1. VTaCN (P63mc): r2SCAN computed E_gap 0.00 eV
2. NiMg2N2 (C2/m), -1.5% biaxial strain in the (001) plane: PBEsol+DMFT computed E_gap 0.00 eV
3. CuS (P63mc): HSE06 computed E_gap 0.00 eV
4. GaMgPt2 (P4/mmm): AM05 computed E_gap 0.00 eV
5. La2Rh3Ni (R-3m): HSE06 computed E_gap 0.00 eV
6. CdP2 (Pna21), -0.5% uniaxial strain along [010]: HSE06 computed E_gap 2.10 eV; vs observed: unstrained CdP2 (phase not stated): band gap = 1.93 eV (approximate)
7. Zn3Be2S4Se (I-4m2): HSE06 computed E_gap 3.87 eV
8. Rb2Ra2O3 (C2/m): HSE06 computed E_gap 1.64 eV
9. NbIr3 (Pm-3m), +0.75% biaxial strain in the (001) plane: HSE06 computed E_gap 0.00 eV
10. elpasolite AlKCs2F6: HSE06 computed E_gap 9.00 eV
11. BaPt2Ni (R-3m), on the lattice of BaIr2Ni: HSE12s+SOC computed E_gap 0.00 eV
12. MgCdSSe (Pmm2): BEEF-vdW computed E_gap 1.61 eV
13. BiTl2YSe3S (Pm): evGW0@r²SCAN computed E_gap 1.10 eV
14. AlCdAsS (R3m), on the lattice of CdAlSbS: r2SCAN computed E_gap 1.14 eV
15. RbCdSbBr3Cl3 (P1), -1.6% uniaxial strain along [100]: r²SCAN0+SOC computed E_gap 4.53 eV
16. ZnLuPO (R-3m): r²SCAN-L computed E_gap 1.26 eV
17. Pt2TiSe4Te2 (P-3m1), +2% uniaxial strain along [11-20]: HSE06+D3(BJ) computed E_gap 0.00 eV
18. VGe2 (I4/mmm), +3.6% shear strain between [001] and [110]: r2SCAN computed E_gap 0.00 eV
19. tetragonal NbKO3, +2% uniaxial strain along [001], other dimensions held: DD-r²SCANH computed E_gap 3.60 eV
20. Al5CuTi2 (P4/mmm): rSCAN computed E_gap 0.00 eV
21. N2S3O2 (C2/c): PBEsol+D3(BJ) computed E_gap 1.39 eV
22. Hf3MoC2Si2 (P3m1): HSE06 computed E_gap 0.00 eV
23. HgNaRbF6 (P312), on the lattice of CsNaHgF6: HISS+SOC (remark: doubtful) computed E_gap 1.48 eV
24. InSe (Pnnm): LDA computed E_gap 0.76 eV; vs observed: InSe (γ, R3m): band gap = 1.29 eV
25. ordered Na0.5Li1.5BF5 (C2/m), -0.5% biaxial strain in the (001) plane: evGW0@r²SCAN computed E_gap 12.67 eV
26. GaSc3N (Pm-3m): HISS+SOC computed E_gap 0.00 eV
27. Ru5NiFe2 (I4/mmm): PBEsol computed E_gap 0.00 eV
28. ordered Cd0.5Zn0.5S0.5Se0.5 (R3m): r²SCAN+rVV10 computed E_gap 1.05 eV; vs observed: Cd0.5Zn0.5S0.5Se0.5 (wurtzite, P63mc): band gap = 2.43 eV (film, 300 K, optical transmission)
29. AlSiP (P3m1), -4.5% uniaxial strain along [0001], other dimensions held: HSE06 computed E_gap 1.32 eV
30. BeCd2S2Te (I-4m2): DD-PBE0 computed E_gap 1.55 eV
31. GeBiTe3 (R-3): HSE06+D3(BJ) computed E_gap 0.64 eV
32. Pb2ZnO2I2 (C2/m): LDA computed E_gap 2.12 eV